We ran rigid-ion Morse (force field) on ordered Zr0.25Ti0.75O2 (P-4m2) and found that its cell volume per atom is 12.2 Å³/atom.

When cubic strontium fluoride (Fm-3m) (under biaxial strain of -1% in the (110) plane) is calculated with PET-OMat-S (machine-learned potential), the cell volume per atom is 16.6 Å³/atom. Experimentally, unstrained SrF2 (Fm-3m) has a volume of 16.26 Å³/atom (diffraction).

We ran r2SCAN+D3(BJ) on GaN5O14 (I-4) (under 4.5 GPa pressure) and found that its cell volume per atom is 10.2 Å³/atom. As measured, GaN5O14 (C2) at ambient pressure has a volume of 12.78 Å³/atom (173 K, diffraction).

When TaVO5 (P2/m) (under 5 GPa pressure) is calculated with DFT-PBEsol, the cell volume per atom is 11.9 Å³/atom. Experimentally, TaVO5 (Pnma) at ambient pressure has a volume of 16.19 Å³/atom (diffraction).

We ran DFT-PBEsol on ordered In0.5GaAl0.5Se3 (R3) and found that its cell volume per atom is 22.1 Å³/atom.

When cubic Sc2O3 (Ia-3) is calculated with DFT-PBE, the cell volume per atom is 12.1 Å³/atom. Experimentally, Sc2O3 (Ia-3) has a volume of 11.80 Å³/atom (diffraction).

We ran DFT-PBE on SrFe2Si9 (C2/c) and found that its cell volume per atom is 16.2 Å³/atom.

When GaB5P3As3 (P3m1) is calculated with DFT-PBEsol, the cell volume per atom is 13.8 Å³/atom.